First-principles data

* AgNbO$_{3}$ [No. 227]: HSE06 calculated direct gap E$_{g}$,dir 3.130 eV; vs experiment: AgNbO3 (Pbcm): band gap = 2.8 eV (polycrystal, UV-vis absorption)
* Ga$_{2}$Al$_{2}$AsP$_{3}$ [No. 42], -1% axial strain in the [010] direction: PBE calculated direct gap E$_{g}$,dir 1.615 eV
* In$_{3}$GaTe$_{2}$Se$_{2}$ [No. 156], -0.5% axial strain in the [1$\bar{1}$00] direction: HSE03 calculated direct gap E$_{g}$,dir 0.701 eV
* rhombohedral BaTiO$_{3}$ [No. 160], applied [0001]–[11$\bar{2}$0] shear of +1.5%: PBEsol0 calculated direct gap E$_{g}$,dir 5.159 eV; vs experiment: unstrained BaTiO3 (tetragonal, P4mm): smallest direct gap = 3.05 eV (single crystal, 298 K, from k^2 extrapolation, optical absorption edge)
* MoCrS4 [P-6m2]: HSE06 calculated direct gap E$_{g}$,dir 0.938 eV
* La4N3F3 [P2/m], -4.5% biaxial strain in the (001) plane, other dimensions held: HSEsol calculated direct gap E$_{g}$,dir 2.036 eV
* PbSrSb$_{4}$O$_{12}$ [No. 162]: HSE06@PBE calculated direct gap E$_{g}$,dir 4.146 eV
* Mg$_{7}$PbSe$_{6}$Te$_{2}$ [No. 38], +2.4% axial strain in the [001] direction: HSE06@PBE calculated direct gap E$_{g}$,dir 2.592 eV
* β-GaS [No. 194], -0.75% axial strain in the [1$\bar{1}$00] direction: HSE06@PBE calculated direct gap E$_{g}$,dir 2.631 eV; vs experiment: unstrained GaS (P63/mmc): smallest direct gap = 2.83 eV (single crystal, 298 K, E0 reflection peak at zone centre, possibly excitonic, same for both polarizations)
* Cd$_{7}$SSe$_{2}$Te$_{4}$ [No. 8]: PBE calculated direct gap E$_{g}$,dir 0.362 eV
* KNaI2 [R-3m]: GW (G0W0 from PBE) calculated direct gap E$_{g}$,dir 5.947 eV
* Al$_{3}$B$_{4}$N$_{7}$ [No. 8], external pressure of 4 GPa: HSE06@PBE calculated direct gap E$_{g}$,dir 4.401 eV